First-principles data

Crystal	Space group	Case	observed	Method	net magnetization [Bohr magnetons per atom]
Fe3Ge	Fm-3m	+1% uniaxial strain along [111]	unstrained Fe3Ge (Fm-3m): saturation moment per atom = 1.323 μB (saturation magnetisation)	DFT (PBEsol)	1.29